Calculated properties

Within r²SCAN, ScIn2GaO6 [P-6m2, No. 187] is found to have a conduction-band effective mass of 0.27 m0. Nd2Ni2O5 [Pbam, No. 55] was studied in PBE+U, where its ΔEf equals -2.5 eV/atom. Within PET-OMat-S (machine-learned potential), Co3Fe [Pm-3m, No. 221] (in the unit cell of Pt3Fe) is found to have a lowest optical-branch frequency at the BZ center (negative for an imaginary mode) of -30.97 cm^-1. Within HSE06@PBE, HfZrSi2O8 [Amm2, No. 38] (P = 1.5 GPa) is found to have a computed bandgap of 4.5 eV. CdZn3S3Se [P3m1, No. 156] was studied in GGA-PBEsol (remark: doubtful), where its one-third of the trace of the high-frequency dielectric tensor equals 6.505 and its n_avg (long-wavelength limit, mean over directions) equals 2.550. SnSi3 [R3m, No. 160] (+0.75% isotropic strain within the (0001) plane) was studied in GGA-PBEsol, where its out-of-plane strain normal to (0001) equals -0.373 %. Within PW91, Nb3Ta3PtAl [R3, No. 146] is found to have a computed bandgap of 0.0 eV. Within GW (G0W0 from PBE), WZ indium phosphide is found to have a computed bandgap of 1.3 eV. When InP (P63mc) is measured, the band gap is 1.42 eV (nanostructure, 300 K, photoluminescence). ruthenium [Fm-3m, No. 225] was studied in GGA-PBE, where its C44 equals 248.4 GPa, its Poisson's ratio (Hill) equals 0.246, its speed of sound (longitudinal, polycrystalline) equals 6.797 km s⁻¹, its transverse acoustic velocity vT in polycrystalline form equals 3.944 km s⁻¹ and its Debye temperature derived from elastic moduli equals 541.2 K. Experimentally, Ru (P63/mmc) has a longitudinal speed of sound of 6.78 km/s (single crystal, 295 K), a transverse speed of sound of 3668 m/s, or 3.668 km/s (polycrystal, 293 K) and a Debye temperature of 600 K (0 K). Experimentally, Ru (hcp, P63/mmc) has a Poisson's ratio of 0.25 (298 K, annealed). Within PET-MAD-S 1.6 (machine-learned potential), SiGe [R-3m, No. 166] (+0.5% isotropic strain within the (0001) plane) is found to have a strain energy of 0.587 meV per atom and an avg. in-plane stress (+ = tension) of 0.872 GPa. InB3P4 [P-43m] (+2.4% uniaxial strain along [111]) was studied in GGA-PBE, where its computed bandgap equals 0.0 eV. ZrNbCN [P4/mmm, No. 123] was studied in PET-OMat-S (machine-learned potential), where its cell volume per atom equals 12 Å3/atom. copper was studied in GFN1-xTB (tight binding), where its B0 equals 72 GPa. Measurements on it find a bulk modulus of 140 GPa (293 K, soft). PbSb2O6-type calcium metaantimonate [P-31m, No. 162] (+2.25% [1-100] uniaxial strain, lateral dimensions fixed) was studied in GGA-PBEsol, where its strain energy equals 4.743 meV per atom and its uniaxial tensile stress (negative in compression) equals 5.356 GPa. SiSn [P63mc, No. 186] (+2% axial strain in the [1-100] direction) was studied in r²SCAN, where its cell volume per atom equals 28 Å3/atom. GeBiSbTe4 [R3m, No. 160] was studied in LDA, where its cell volume per atom equals 30 Å3/atom. Within GGA-PBE, Ag3In4Sb [Pm, No. 6] (shear strain of +2.25% between the [100] and [010] directions) is found to have a density of electronic states g(E) within roughly 0.2 eV on either side of the Fermi level of 0.362 states/eV per atom. Within GGA-PBE, copper cobaltite [Fd-3m, No. 227] (+1.6% isotropic strain within the (001) plane) is found to have a total magnetic moment per atom of 0.1 μB per atom. CdNiTe2 [R-3m] was studied in GGA-PBEsol, where its cell volume per atom equals 22 Å3/atom. Within PET-OMat-S (machine-learned potential), Li4LaNbN4 [P2/m, No. 10] (remark: without LO-TO splitting) is found to have a highest phonon wavenumber at q = 0 (without LO–TO splitting) of 632 cm^-1. Cd2HgZnSe4 [Cm, No. 8] was studied in Stillinger-Weber (force field), where its cell volume per atom equals 26 Å3/atom. Within GGA-PBEsol, rock-salt lanthanum phosphide (+1.2% isotropic strain within the (001) plane) is found to have a computed bandgap of 0.0 eV. Within SevenNet-l3i5 (machine-learned potential), GeSi3O8 [Pmmm, No. 47] (shear strain of +1.5% between the [001] and [100] directions) (remark: without LO-TO splitting) is found to have a highest phonon wavenumber at q = 0 (without LO–TO splitting) of 901 cm^-1. SiO2 [Fd-3m] (-1.2% uniaxial strain along [111]) was studied in non-SCC DFTB (tight binding), where its strain energy equals 1.547 meV per atom and its uniaxial tensile stress (negative in compression) equals -2.539 GPa.